BiPO4 in P21/m
functional: r2SCAN+rVV10
average volume per atom: 13.3 A^3/atom
lab value: volume = 13.44 Å³/atom (diffraction)